{"compound": "rhombohedral MnPd", "space_group": "R-3m", "method": "RPBE", "remark": "not the ground state", "formation energy from the elements [eV per atom]": -0.12}
{"compound": "PbSrTi2O6", "space_group": "I-42m", "system": "on the lattice of PbSrSn2O6", "method": "revPBE", "theoretical bandgap energy [eV]": 1.60, "measured": "Pb0.5Sr0.5TiO3 (alloy): optical gap 3.55 eV (film)"}
{"compound": "orthorhombic Al3B5Si", "space_group": "Amm2", "method": "PET-MAD-S 1.6 (machine-learned potential)", "softest optical mode frequency at q = 0 (negative if unstable) [cm^-1]": 134.3}
{"compound": "tetragonal Sr2PbZrO6", "space_group": "P4/mmm", "method": "WC", "theoretical minimum direct energy gap [eV]": 1.220}
{"compound": "GaAl7P8", "space_group": "Pm", "system": "+1% uniaxial strain along [010]", "method": "PBEsol", "static relative permittivity": 10.9}
{"compound": "TiTaCoAl5", "space_group": "P4/mmm", "method": "PBE", "a-axis lattice constant [Å]": 3.800, "length of lattice vector c [Å]": 8.424, "ρ [g/cm³]": 5.769, "avg. NN distance r_NN [Å]": 2.687}
{"compound": "cubic Si3C5", "space_group": "P-43m", "system": "-2.25% biaxial strain in the (001) plane", "method": "GFN1-xTB (tight binding)", "softest optical mode frequency at q = 0 (negative if unstable) [cm^-1]": 349.8}
{"compound": "orthorhombic AuAlTi2O6", "space_group": "Pmm2", "system": "at 10 GPa", "method": "PBEsol", "remark": "doubtful", "longest Al bond length in the first coordination shell [Å]": 1.837}
{"compound": "tetragonal silica (SiO2)", "space_group": "I-4m2", "system": "-0.75% biaxial strain in the (100) plane", "method": "PBEsol", "average volume per atom [A^3/atom]": 21.0, "measured": "unstrained SiO2 (P3221): volume 12.57 Å³/atom (diffraction)"}
{"compound": "monoclinic ZrMo3Se3Te5", "space_group": "Pm", "system": "+1.5% biaxial strain in the (001) plane", "method": "r2SCAN", "DOS within ~0.4 eV of E_F [states/eV per atom]": 0.434}
{"compound": "SnPtSSe3", "system": "2D sheet", "method": "PBE", "remark": "doubtful", "valence band maximum below the vacuum level [eV]": 5.46}
{"compound": "ScLaO3", "space_group": "R3c", "method": "PBE", "average volume per atom [A^3/atom]": 13.7, "measured": "ScLaO3 (Pnma): volume 13.31 Å³/atom (diffraction)"}
{"compound": "cubic BaSrTiNbO6", "space_group": "F-43m", "method": "SevenNet-0 (machine-learned potential)", "remark": "without LO-TO splitting", "highest phonon wavenumber at q = 0 (without LO–TO splitting) [cm^-1]": 644}
{"compound": "tetragonal YNbO2Se2", "space_group": "P-4m2", "method": "HSE06", "theoretical minimum direct energy gap [eV]": 0.488}
{"compound": "rhombohedral ZrTi4Nb3N8", "space_group": "R3m", "system": "at 5 GPa", "method": "PBEsol", "DOS within ~0.4 eV of E_F [states/eV per atom]": 0.399}
{"compound": "triclinic ordered Hf0.75Zr0.25O2", "space_group": "P1", "system": "+2.25% shear strain between [010] and [001]", "method": "PBEsol", "electron band mass [m_e]": 1.35}
{"compound": "hexagonal ordered Ta0.5Nb0.5N", "space_group": "P-6", "method": "PBE+rVV10L", "DOS within ~0.4 eV of E_F [states/eV per atom]": 0.124}
{"compound": "B2 ZrRh", "method": "vdW-DF-C09", "DOS within ~0.2 eV of E_F [states/eV per atom]": 0.927, "Fermi velocity averaged over the Fermi surface [10⁵ m/s]": 5.614}
{"compound": "ZrGe3O8", "space_group": "C222", "method": "PBE", "average volume per atom [A^3/atom]": 12.0}
{"compound": "Ge3Si5", "space_group": "Cm", "method": "PBEsol", "a-axis lattice constant [Å]": 12.93, "cell length b [Å]": 3.900, "length of lattice vector c [Å]": 6.750, "ρ [g/cm³]": 3.550, "avg. NN distance r_NN [Å]": 2.367, "lattice angle β of the conventional cell [degrees]": 100.0}
{"compound": "monoclinic ordered Ba0.5Sr0.5Sb2O6", "space_group": "P2/m", "method": "PBE", "theoretical bandgap energy [eV]": 2.78}
{"compound": "monoclinic Nb3WO8", "space_group": "C2/m", "system": "+1.5% uniaxial strain along [010], other dimensions held", "method": "PBEsol", "remark": "doubtful: the average over energy may be far from the value at the Fermi level itself, and can even change the other way", "DOS within ~0.4 eV of E_F [states/eV per atom]": 0.468}
{"compound": "trigonal Mg2ZnO3", "space_group": "P-3m1", "system": "-1% uniaxial strain along [0001]", "method": "LDA", "average volume per atom [A^3/atom]": 9.2}
{"compound": "trigonal ReVS2Se2", "space_group": "P3m1", "method": "PBEsol", "remark": "doubtful: it includes the strain energy of another functional's geometry", "formation energy from the elements [eV per atom]": -0.57}
{"compound": "GeSi3", "space_group": "R-3m", "method": "PET-OMAD-S (machine-learned potential)", "softest optical mode frequency at q = 0 (negative if unstable) [cm^-1]": -75.33}
{"compound": "tetragonal Pb2ZrMnO6", "space_group": "P4mm", "method": "r2SCAN", "magnetic moment [μ_B/atom]": 0.30}
{"compound": "rhombohedral InGa3Al2P6", "space_group": "R3", "system": "+1% uniaxial strain along [1-100]", "method": "PBEsol", "electron band mass [m_e]": 0.14}
{"compound": "tetragonal MnFeCo6", "space_group": "P4/mmm", "method": "PBEsol", "average volume per atom [A^3/atom]": 10.3}
{"compound": "cubic ordered Ge0.125Si0.875", "space_group": "P-43m", "system": "+1% uniaxial strain along [111]", "method": "PBE", "average volume per atom [A^3/atom]": 20.9}
{"compound": "monoclinic ordered In0.5Ga0.5Te", "space_group": "C2/m", "method": "r2SCAN", "formation energy from the elements [eV per atom]": -0.30}
{"compound": "hexagonal ScGaO3", "space_group": "P63/mmc", "method": "LDA", "average volume per atom [A^3/atom]": 10.9}
{"compound": "LiNbO3-type magnesium metasilicate", "system": "+2.4% biaxial strain in the (0001) plane, other dimensions held", "method": "PBE", "hole eff. mass (directional harmonic avg.) [m_e]": 1.886, "E(ε) − E(0) [meV per atom]": 16.57, "mean in-plane stress σ_∥ (positive = tensile) [GPa]": 12.63}